## orthorhombic ScNbAs (#69)
PBEsol results
atomic volume: 17.9 Å^3/atom

## trigonal Sc<sub>3</sub>NiGa<sub>3</sub>Si<sub>2</sub> (#157), neutral missing Sc atom (V<sub>Sc</sub>), 27-atom supercell, elemental reference states
PET-OMat-S (machine-learned potential) results
formation energy: 2.70 eV

## orthorhombic CuBiSF<sub>2</sub> (#63), neutral Cu on the Bi site (Cu<sub>Bi</sub>), simulation box of 30 atoms
MS-PBEl results
calculated maximum gap around the Fermi energy: 1.331 eV
calculated electronic gap between occupied and empty levels: 0.432 eV

## orthorhombic SnPbGe<sub>5</sub>Se<sub>5</sub>Te<sub>2</sub> (#44)
PBEsol results
ΔH<sub>f</sub>: -0.23 eV atom⁻¹

## cubic NaIn<sub>2</sub>GaF<sub>6</sub> (#225), substitutional Al on the Ga site (Al<sub>Ga</sub>), site fraction 1/4
PBEsol results
substitution energy: -3.52 eV

## Hf4ZrC2N3 (C2/m), (110) surface, 9.1 Å film
r2SCAN+rVV10+SOC results
vacuum work function: 3.98 eV

## tetragonal ordered W<sub>0.5</sub>Mo<sub>0.5</sub>Si (#99)
PBEsol results
D(E) averaged from about 0.4 eV below to about 0.4 eV above E<sub>F</sub>: 0.322 states/eV per atom

## scheelite LaNbO<sub>4</sub>, (101) face, film thickness 14.6 Å
HSE06 results
calculated band gap: 5.41 eV
expt.: bulk LaNbO4 (monoclinic fergusonite, C2/c): band gap 4.35 eV (powder, UV-vis diffuse reflectance)

## Cu4Al3 (R3m), (11-20) surface, 4.1 Å film
HISS results
remark: doubtful
D(E) averaged from about 0.2 eV below to about 0.2 eV above E<sub>F</sub>: 0.272 states/eV per atom

## BaIr2Sn2 (P4/nmm), (100) surface, 6.8 Å film
HSE06 results
remark: doubtful: it includes the strain energy of another functional's geometry
surface energy γ: 0.90 J/m²

## monoclinic InTaO<sub>4</sub>
SevenNet-0 (machine-learned potential) results
Hill shear modulus: 60.25 GPa
Young's modulus E in the Hill approximation: 161.0 GPa
Poisson's ratio (Voigt–Reuss–Hill average): 0.336
polycrystalline P-wave velocity: 5.539 km s⁻¹
speed of sound (shear waves, polycrystal): 2.754 km s⁻¹
Debye temperature (elastic): 396.1 K

## VMnFeCo (F-43m), neutral Co vacancy, 32-atom cell, from the pure elements
PET-OMat-S (machine-learned potential) results
formation energy: 2.37 eV

## Ca4AgAuCu8As6 (I-42m)
PBEsol results
atomic volume: 17.3 Å^3/atom

## Sr2MgBi2 (Cmc21), (100) surface, 4.9 Å film
r2SCAN results
CBM depth below vacuum: 3.21 eV

## monoclinic In<sub>2</sub>Ga<sub>3</sub>P<sub>4</sub>As (#8)
PBEsol results
atomic volume: 22.6 Å^3/atom

## monoclinic Nb<sub>10</sub>Mo (#12)
PBEsol results
B<sub>0</sub>: 189 GPa

## triclinic ordered PbS<sub>0.625</sub>Se<sub>0.375</sub> (#2), substitutional Bi on the Se site (Bi<sub>Se</sub>) (site 1 of 2), site fraction 1/6
r2SCAN results
remark: doubtful
net spin magnetisation per cell: 0.167 μ_B
largest atomic spin magnetic moment: 0.050 μ_B

## tetragonal Mg<sub>2</sub>Rh<sub>5</sub>B<sub>2</sub>Ge (#127), substitutional Zn on the Mg site (Zn<sub>Mg</sub>), 12.5% Zn doping
r2SCAN results
D(E) averaged from about 0.4 eV below to about 0.4 eV above E<sub>F</sub>: 0.211 states/eV per atom

## orthorhombic ordered Cd<sub>0.5</sub>Zn<sub>0.5</sub>Te (#26)
HSE06 results
ΔH<sub>f</sub>: -0.59 eV atom⁻¹

## BeZnTe2 (I-42d), (110) surface, 6.2 Å film
PBEsol results
surface energy γ: 0.43 J/m²

## tetragonal ZrAu<sub>2</sub> (#139), (100) face, film thickness 7.1 Å
HISS results
D(E) averaged from about 0.2 eV below to about 0.2 eV above E<sub>F</sub>: 0.483 states/eV per atom

## monoclinic SrAgCrTe<sub>3</sub> (#11), (001) face, film thickness 9.4 Å
HSE06 results
remark: doubtful
vacuum work function: 5.40 eV

## orthorhombic Au<sub>8</sub>CuSn<sub>2</sub> (#71), neutral missing Au atom (V<sub>Au</sub>) (10-fold site), simulation box of 33 atoms
r2SCAN results
mean radial shift ⟨Δr⟩ of the defect's first neighbours (negative if inward): -0.108 angstrom
maximum host-atom displacement: 0.338 angstrom

## triclinic Mg<sub>4</sub>ZrTi<sub>3</sub>O<sub>12</sub> (#2)
rSCAN results
directional harmonic mean hole mass ⟨1/m<sub>h</sub>*⟩⁻¹: 0.811 m0